Simulation summary

We ran r2SCAN on monoclinic CsRb2InBr4 in P2/m (+1.2% axial strain in the [010] direction) (remark: without LO-TO splitting) and found that its ω_max(Γ) is 101 cm^-1.
We ran r2SCAN on SnGe5Si2 in P3m1 (remark: without LO-TO splitting) and found that its ω_max(Γ) is 467 cm^-1.
When rhombohedral Ba2Mg3In in R-3m (constrained to the Ba2Mg3Al lattice) is calculated with PBEsol (remark: without LO-TO splitting), the ω_max(Γ) is 239 cm^-1.
We ran GFN1-xTB (tight binding) on zincblende boron phosphide (uniaxial ε_[001] = -2.4%, ε_⊥ = 0) (remark: without LO-TO splitting) and found that its ω_max(Γ) is 805 cm^-1. Measurements on unstrained BP (zinc blende, F-43m) find a highest zone-centre phonon of 794 cm⁻¹ (300 K, Raman scattering).
When monoclinic Zr2TiS3H3Cl3 in Cm is calculated with MACE-MPA-0+D3(BJ) (machine-learned potential) (remark: without LO-TO splitting), the ω_max(Γ) is 1214 cm^-1.
We ran PET-OMat-S+D3(BJ) (machine-learned potential) on SrCdAsI in R-3m (-2% biaxial strain in the (0001) plane) (remark: without LO-TO splitting) and found that its ω_max(Γ) is 183 cm^-1.
When hexagonal molybdenum mononitride in P63/mmc (biaxially strained by +2.4% in the (11-20) plane, cell otherwise fixed) is calculated with PBEsol (remark: without LO-TO splitting), the ω_max(Γ) is 546 cm^-1.
When ceria (CeO2) is calculated with PBEsol (remark: without LO-TO splitting), the ω_max(Γ) is 436 cm^-1. Experimentally, it has a highest zone-centre phonon of 464 cm⁻¹ (cubic fluorite, ceramic, 300 K, Raman scattering).
When FeSi-type cobalt monosilicide (-2.4% axial strain in the [110] direction) is calculated with GFN1-xTB (tight binding) (remark: without LO-TO splitting), the ω_max(Γ) is 429 cm^-1. When unstrained CoSi (P213) is measured, the highest zone-centre phonon is 420 cm⁻¹ (single crystal, infrared reflectivity).
When rhombohedral Ga3B2P3Sb2 in R3m is calculated with r2SCAN (remark: without LO-TO splitting), the ω_max(Γ) is 677 cm^-1.
We ran PBEsol on HfTi2Sn in Pmmm (remark: without LO-TO splitting) and found that its ω_max(Γ) is 229 cm^-1.
When rhombohedral Mg2Zn5STe6 in R3m is calculated with PET-OMat-S (machine-learned potential) (remark: without LO-TO splitting), the ω_max(Γ) is 293 cm^-1.
When orthorhombic AgCuHfSe3 in Cmcm is calculated with PET-OMat-S (machine-learned potential) (remark: without LO-TO splitting), the ω_max(Γ) is 202 cm^-1.
We ran PBEsol on trigonal BaCaZn2Sn2 in P-3m1 (remark: without LO-TO splitting) and found that its ω_max(Γ) is 194 cm^-1.
We ran PBEsol on monoclinic Sn2Si3C3 in Pm (biaxially strained by +1% in the (100) plane, cell otherwise fixed) (remark: without LO-TO splitting) and found that its ω_max(Γ) is 1017 cm^-1.
When hexagonal silicon carbide in P-6m2 (+0.5% axial strain in the [11-20] direction) is calculated with rev-vdW-DF2 (remark: without LO-TO splitting), the ω_max(Γ) is 993 cm^-1. Experiment gives unstrained SiC (3C (zinc blende), F-43m) a highest zone-centre phonon of 797.5 cm⁻¹ (292 K, FTIR reflectance).
When In2Ga4P3Sb3 in P3m1 is calculated with r2SCAN (remark: without LO-TO splitting), the ω_max(Γ) is 357 cm^-1.
When L12 Pt3Ag (-0.8% axial strain in the [001] direction) is calculated with EAM (force field) (remark: without LO-TO splitting), the ω_max(Γ) is 189 cm^-1.
When orthorhombic zirconium germanate in Cmmm is calculated with MACE-MPA-0 (machine-learned potential) (remark: without LO-TO splitting), the ω_max(Γ) is 742 cm^-1. Experiment gives ZrGeO4 (I41/a) a highest zone-centre phonon of 802 cm⁻¹ (powder, Raman spectroscopy).
We ran r2SCAN on cubic Ba4O3 in P-43m (remark: without LO-TO splitting) and found that its ω_max(Γ) is 326 cm^-1.
When rhombohedral magnesium bromide in R-3m is calculated with rVV10 (remark: without LO-TO splitting), the ω_max(Γ) is 286 cm^-1.
When La4Ru4Si3Ge in I4mm (at 1.5 GPa) is calculated with PBEsol (remark: without LO-TO splitting), the ω_max(Γ) is 361 cm^-1.
We ran rev-vdW-DF2 on monoclinic SiSH2 in Cm (remark: without LO-TO splitting) and found that its ω_max(Γ) is 4262 cm^-1.
When Ge2Pb5C in Pmm2 is calculated with LDA (remark: without LO-TO splitting), the ω_max(Γ) is 669 cm^-1.